DFT results

Formula	Space group	System	observed	Functional	Remark	Formation enthalpy [eV/atom]
GePbCSn	No. 25	-	-	MACE-MPA-0 (machine-learned potential)	doubtful: it relaxed to a cell whose proportions differ from the given one's by over 8%	0.7
BeMg$_3$O$_4$	No. 8	-	-	MACE-MPA-0 (machine-learned potential)	-	-2.7
CoAgCu$_4$	No. 6	-	-	GGA-PBE	-	0.2
Ru2CoPdSi8	R3m	-	-	GGA-PBEsol	-	-0.4
In$_2$GaP$_3$	No. 156	-	-	PET-OMat-S (machine-learned potential)	-	-0.3
Pb$_2$ZrSnO$_6$	No. 38	-	-	MS2	doubtful: it includes the strain energy of another functional's geometry	-2.1
LaTiNO$_2$	No. 24	-	-	r²SCAN	doubtful: it includes the strain energy of another functional's geometry	-3.0
Ta6Ni6C	Fd-3m	-	-	GGA-PBE	-	-0.4
SnBiInTe$_4$	No. 160	-	-	rev-vdW-DF2	-	-0.3
Li$_2$Fe$_3$BiO$_8$	No. 166	-	-	PBE+U	-	-1.7
LaAlSc$_2$O$_6$	No. 164	-	-	SevenNet-0 (machine-learned potential)	-	-3.1
MoIr	No. 164	-	-	GGA-PBEsol	-	0.1
Rb4VS4	P-43m	-	-	revPBE	doubtful: it includes the strain energy of another functional's geometry	-1.0
rubidium cadmium tribromide	No. 221	-	RbCdBr3 (Pnma): formation enthalpy = -727 kJ/mol (by solution calorimetry)	r²SCAN	-	-1.5
NaLaSn$_2$O$_6$	No. 123	-	-	GGA-PBE	-	-2.1
CuGaAsCl	No. 24	-	-	PBE+D2	doubtful: it includes the strain energy of another functional's geometry	-0.2
GaScAl$_2$O$_6$	No. 51	Pmma order with 67% unlike pairs	-	rSCAN	doubtful: it includes the strain energy of another functional's geometry	-3.1
Fe$_3$Co$_3$B$_4$O$_{12}$	No. 146	-	-	PBE+U	-	-2.1
Ga$_3$As$_2$Sb	No. 8	-	-	r²SCAN	doubtful: it includes the strain energy of another functional's geometry	-0.3
RbSnBr2I	P4/mmm	-	-	PET-OMAD-S (machine-learned potential)	-	-1.2
Co$_2$InGe	No. 225	-	-	GGA-PBEsol	-	0.0
Hf4Tl3	P6/mmm	-	-	GGA-PBEsol	-	0.1
Nd$_4$Ni$_3$Si	No. 155	-	-	GGA-PBE	-	-0.3
ordered NaMnAs$_{0.5}$Sb$_{0.5}$	No. 99	-	-	LDA	doubtful: it includes the strain energy of another functional's geometry	-0.2